Computed values

- orthorhombic ScPb2NbO6 (space group Pmm2, No. 25), [010] axis strained by +1.6%, remaining dimensions unchanged: HSE03 calculated smallest valence-to-conduction band gap at the same k-point 3.299 eV [measured: unstrained ScPb2NbO6 (alloy, Pm-3m): band gap = 3.2 eV (optical absorption edge)]
- tetragonal Ba4PbTi5O15 (space group P4/mmm, No. 123): DFT (PBE) volume 12.9 Å³/atom
- Mg10InPb (space group P-62m): LDA (VWN) calculated Eg 0.00 eV
- tetragonal Sr2TiSnO6 (space group I4/m, No. 87), uniaxial strain ∥ [100]: -1.6%: MACE-MPA-0 (machine-learned potential) volume 12.8 Å³/atom
- tetragonal vanadyl molybdate (space group P4/n, No. 85), shear strain of +2.4% between the [001] and [110] directions: DFT (PBEsol) (remark: doubtful: the cells may differ in a second way, such as a distortion that only some of them made, so their differences needn't come from the stated change) electronic DOS in a window of about ±0.4 eV centered on the Fermi energy 0.251 states/eV per atom, degree of spin polarisation around EF 22.96 %, largest local spin magnetic moment μ_spin 0.537 μ_B [measured: unstrained VMoO5 (P4/n): ordered moment = 0.41 μB (for V, 2 K, neutron powder diffraction)]
- In3Ga3P4As2 (space group Cm): PET-OMAD-S (machine-learned potential) heat of formation -0.26 eV per atom
- orthorhombic Mo2TiNbN4 (space group Pmmm, No. 47): AM05 volume 9.9 Å³/atom
- tetragonal LaSc2S4Br (space group P4/mmm, No. 123), shear strain of +1.5% between the [001] and [100] directions: DFT (PBEsol) mean nearest-neighbour (NN) spacing 2.555 angstrom, min. Br–1NN distance 2.581 angstrom, d_max from Br to its first coordination shell 2.581 angstrom